First-principles data

Calculations on AgAuTe in C2/m with HSE yield a calculated band gap of 0.0 eV.
Calculations on radium gallium oxide (Ra8Ga8O19) in C2/m with HSE yield a calculated band gap of 2.4 eV.
Calculations on Mg2SiO4 in Fd-3m with r²SCAN0 yield a calculated band gap of 8.5 eV. Experiment gives Mg2SiO4 (forsterite, Pnma) a band gap of 8.7 eV (300 K, normal-incidence specular reflectance).
Calculations on CuGa2AsTe2 in I-4m2 with HSE yield a calculated band gap of 0.9 eV.
Calculations on β′-gadolinium molybdate with HSE yield a calculated band gap of 5.1 eV.
With r²SCAN, we obtain for intermetallic Fe2Pd3 in Cmcm a calculated band gap of 0.0 eV.
Calculations on intermetallic Ti4VGa3 in I4/mmm with r²SCAN yield a calculated band gap of 0.0 eV.
Calculations on matlockite-type barium chloride fluoride in P4/nmm with G0W0 with spin-orbit coupling yield a calculated band gap of 8.5 eV.
Calculations on calcium uranium oxide (CaU2O6) in Immm with HSE yield a calculated band gap of 2.6 eV.
With evGW0, we obtain for barium scandium sulfide (BaSc2S4) in Pnma a calculated band gap of 3.0 eV.
With HSEsol, we obtain for intermetallic Ba3ScBi3 in Cmce a calculated band gap of 1.2 eV.
With HSE, we obtain for rubidium hafnium fluoride (RbHfF5) in Cmce a calculated band gap of 9.1 eV.
Calculations on Cu3TaTeS3 in R3m with HSE yield a calculated band gap of 2.5 eV.
Calculations on intermetallic Y8FeNi7Bi8 in F-43m with HSE yield a calculated band gap of 0.0 eV.
Calculations on TlAlSiO4 in P21/c with DD-RSH-CAM with spin-orbit coupling yield a calculated band gap of 6.0 eV.
With an optimally tuned hybrid with spin-orbit coupling, we obtain for silver cadmium indium sulfide (AgCdInS3) in C2221 a calculated band gap of 2.0 eV.
Calculations on CaGeN2 in I-42d with HSE yield a calculated band gap of 4.0 eV.
Calculations on strontium cadmium oxide (Sr2CdO3) in C2/c with HSE yield a calculated band gap of 3.1 eV.
With HSE, we obtain for RaSi4O9 in P321 a calculated band gap of 6.3 eV.
With HSE, we obtain for perovskite holmium scandate (remark: 4f levels left out) a calculated band gap of 6.4 eV. In experiments on HoScO3 (Pnma), the band gap is 5.95 eV (film, ellipsometry).
Calculations on Hf4GaN2 in Cmcm with r²SCAN yield a calculated band gap of 0.0 eV.
With HSE, we obtain for ordered Cu2FeSn0.125Si0.875Se4 in C2 a calculated band gap of 1.8 eV.
Calculations on CdInCrS4 in Imma with HSE yield a calculated band gap of 2.4 eV.
Calculations on dolomite-type barium titanium borate with r²SCAN yield a calculated band gap of 2.9 eV.
With HSE, we obtain for Sc3SiS2 in Cmcm a calculated band gap of 0.0 eV.
Calculations on silver rhodium telluride (AgRhTe4) in P21/c with r²SCAN+rVV10 yield a calculated band gap of 0.0 eV.
With GW (G0W0 from r²SCAN), we obtain for Ge2As2Se5 in P-3m1 (start: r²SCAN) a calculated band gap of 0.8 eV.
Calculations on Tb3NS3 in Pnma with HSE (remark: 4f levels left out) yield a calculated band gap of 2.2 eV.
With r²SCAN, we obtain for magnesium indium gallium oxide (MgInGaO4) in R3m a calculated band gap of 2.8 eV.
With r²SCAN, we obtain for Ti2CP in P63/mmc a calculated band gap of 0.0 eV.
With r²SCAN+rVV10, we obtain for chalcopyrite copper aluminum sulfide a calculated band gap of 2.2 eV. Measurements on CuAlS2 (I-42d) find a band gap of 3.5 eV (chalcopyrite, 298 K).
With r²SCAN, we obtain for beryllium hafnium telluride (BeHfTe) in Cmcm a calculated band gap of 0.0 eV.